BaRuN3 [Cmcm, No. 63] by PET-OMAD-S (machine-learned potential) (remark: without LO-TO splitting) → highest-frequency Γ mode without LO–TO splitting 1453 cm-1
Ir7Co [Fm-3m, No. 225] by HSE06 hybrid DFT (remark: without LO-TO splitting) → highest-frequency Γ mode without LO–TO splitting 224 cm-1
AuCuAs2O2Se2 [P-4m2, No. 115] by MACE-MPA-0 (machine-learned potential) (remark: without LO-TO splitting) → highest-frequency Γ mode without LO–TO splitting 344 cm-1
FeNi4Zn3 [P4/mmm] by DFT (PBEsol) (remark: without LO-TO splitting) → highest-frequency Γ mode without LO–TO splitting 287 cm-1
cubic BaZrO3 [Pm-3m], -3% biaxial strain in the (110) plane, other dimensions held by DFT (PBEsol) (remark: without LO-TO splitting) → highest-frequency Γ mode without LO–TO splitting 615 cm-1 [experiment: unstrained BaZrO3 (cubic perovskite, Pm-3m): highest zone-centre phonon 516 cm⁻¹ (single crystal, infrared reflectivity with Kramers-Kronig analysis)]
Mn5Al6 [Immm, No. 71] by MACE-MPA-0 (machine-learned potential) (remark: without LO-TO splitting) → highest-frequency Γ mode without LO–TO splitting 301 cm-1
TaIrO4 [Pmn21, No. 31] by MACE-MPA-0 (machine-learned potential) (remark: without LO-TO splitting) → highest-frequency Γ mode without LO–TO splitting 719 cm-1
MgIrLi2 [F-43m, No. 216] by DFT-LDA (remark: without LO-TO splitting) → highest-frequency Γ mode without LO–TO splitting 435 cm-1
Ti5C4O [R-3m] by MACE-MPA-0 (machine-learned potential) (remark: without LO-TO splitting) → highest-frequency Γ mode without LO–TO splitting 686 cm-1
V2GaB [P63/mmc, No. 194] by HSE06 hybrid DFT (remark: without LO-TO splitting) → highest-frequency Γ mode without LO–TO splitting 714 cm-1
Ca3NiO4 [R-3c, No. 167] by MACE-MPA-0 (machine-learned potential) (remark: without LO-TO splitting) → highest-frequency Γ mode without LO–TO splitting 561 cm-1
CoPd2 [I4/mmm, No. 139] by PET-OMat-S (machine-learned potential) (remark: without LO-TO splitting) → highest-frequency Γ mode without LO–TO splitting 227 cm-1
Mg2SiSe4 [Fd-3m, No. 227] by DFT-LDA (remark: without LO-TO splitting) → highest-frequency Γ mode without LO–TO splitting 398 cm-1
CoAl8 [I4/mmm, No. 139] by EAM (force field) (remark: without LO-TO splitting) → highest-frequency Γ mode without LO–TO splitting 276 cm-1
MgNbRuAl [F-43m, No. 216] by r2SCAN meta-GGA (remark: without LO-TO splitting) → highest-frequency Γ mode without LO–TO splitting 369 cm-1
LaH2I [R-3m] by PBEsol+D3(BJ) (remark: without LO-TO splitting) → highest-frequency Γ mode without LO–TO splitting 1095 cm-1
MgZn4S4Te [I-4m2, No. 119] by MACE-MPA-0 (machine-learned potential) (remark: without LO-TO splitting) → highest-frequency Γ mode without LO–TO splitting 351 cm-1
InY2Pd3 [P4/mmm, No. 123] by HSE06 hybrid DFT (remark: without LO-TO splitting) → highest-frequency Γ mode without LO–TO splitting 166 cm-1
BaPbCl4 [P4/mmm, No. 123] by DFT (PBEsol) (remark: without LO-TO splitting) → highest-frequency Γ mode without LO–TO splitting 202 cm-1
Cu4Lu4Se7S [Imm2] by PET-MAD-S 1.6 (machine-learned potential) (remark: without LO-TO splitting) → highest-frequency Γ mode without LO–TO splitting 311 cm-1
Be2Hf [P6/mmm], +2.25% uniaxial strain along [11-20], other dimensions held by r2SCAN meta-GGA (remark: without LO-TO splitting) → highest-frequency Γ mode without LO–TO splitting 626 cm-1
H2CdF4 [C2/m, No. 12] by r2SCAN+D3(BJ) (remark: doubtful; without LO-TO splitting) → highest-frequency Γ mode without LO–TO splitting 1646 cm-1
BaZnS2O8 [P-3, No. 147] by DFT (PBEsol) (remark: without LO-TO splitting) → highest-frequency Γ mode without LO–TO splitting 1119 cm-1
C38H40Cl6N6O2S2 [P-1] by rVV10 (remark: without LO-TO splitting) → highest-frequency Γ mode without LO–TO splitting 3113 cm-1